DFT results

| formula | space group | system | theory | remark | result | observed |
|---|---|---|---|---|---|---|
| trigonal NaLiNb2Se4 | P-3m1 | V_Na⁰, 32 atoms/cell | r²SCAN | - | calculated widest gap near the Fermi level 0.768 eV; calculated gap between filled and empty levels 0.000 eV | - |
| corundum-type diindium trisulfide | - | Y_In, 25% Y-doped | rSCAN | - | calculated widest gap near the Fermi level 1.693 eV; calculated gap between filled and empty levels 1.693 eV | undoped In2S3 (I41/amd): band gap = 2.12 eV (powder, optical characterisation) |
| delafossite YCuO2 | R-3m | Mn substituting for Cu, 1 in 7 | WC | doubtful | calculated widest gap near the Fermi level 0.888 eV | undoped YCuO2 (phase not stated): optical gap = 3.5 eV |
| orthorhombic In3GaP2As2 | Fmm2 | Sn_As, 1 out of 8 | mTASK | - | calculated widest gap near the Fermi level 0.735 eV; calculated gap between filled and empty levels 0.000 eV | - |
| tetragonal scheelite BiVO4 | I41/a | In substituting for V, 1 in 4 | B3PW91 | - | calculated widest gap near the Fermi level 2.413 eV; calculated gap between filled and empty levels 2.413 eV | - |
| monoclinic Pb3S2Se | Cm | V_Se⁰ (site 2 of 2), 36 atoms/cell | r²SCAN | - | calculated widest gap near the Fermi level 0.531 eV; calculated gap between filled and empty levels 0.137 eV | - |
| La3YO6 | R-3 | Pb substituting for Y (site 1 of 2), 1 in 4 | HSE | - | calculated widest gap near the Fermi level 2.171 eV; calculated gap between filled and empty levels 1.117 eV; net spin moment of the cell 1 μB; largest spin moment on one atom 0.223 μB | - |
| monoclinic InGa5PAs5 | P2 | Fe_Ga (site 2 of 3), 1 out of 10 | HSE | doubtful: the run may have ended in a false, metastable or unconverged electronic or spin state | calculated widest gap near the Fermi level 0.755 eV; calculated gap between filled and empty levels 0.000 eV; net spin moment of the cell 3 μB; largest spin moment on one atom 3.280 μB | - |